| Compound | Space group | System | Theory | Result | experimental value |
|---|---|---|---|---|---|
| MgAl2S4 | I-4 | - | AFQMC on the volume (with the RPA's size correction) | bulk modulus by AFQMC 44 GPa; volume by AFQMC 21.81 Å³ per atom; correction by AFQMC to the volume -1.5 % | MgAl2S4 (Pnma): volume 19.10 Å³/atom (diffraction) |
| Zn$_5$Mn$_2$ | C2/c, No. 15 | - | DFT (r2SCAN) | formation energy -0.1 eV per atom | - |
| VOF2 | Cc | transition: Néel | HSE06 fit to orders | mean-field Néel temperature by the fit to orders in HSE06 23 K; Curie-Weiss temperature by the fit to orders in HSE06 -18 K; magnon bandwidth by the fit to orders in HSE06 13 meV; magnon speed by the fit to orders in HSE06 4.2 km/s | - |
| beta-GaO$_2$H | - | - | DFT (r2SCAN) | density 5.41 g/cm³; energy above competing phases 14 meV/atom; cohesive energy 4.42 eV/atom | GaO2H (orthorhombic, Pnma): density 5.2 g/cm³ |
| Al2Se3 | R-3c | - | hybrid DFT (HSE06) | calculated least direct gap 2.25 eV | Al2Se3 (defect wurtzite, P63mc): band gap 3.1 eV (300 K) |
| TaTiN | P4/nmm, No. 129 | - | DFT (r2SCAN) | volume 13 Å³ per atom | - |
| WBa$_3$N$_4$ | Pbca, No. 61 | - | AMSET (on r²SCAN's bands) | mobility of electrons in the cell 8.6 cm²/(V s); mobility of holes in the cell 0.4 cm²/(V s) | - |
| hexagonal PdTe | - | - | DFT (r2SCAN) | net magnetic moment 0.0 μB per atom | - |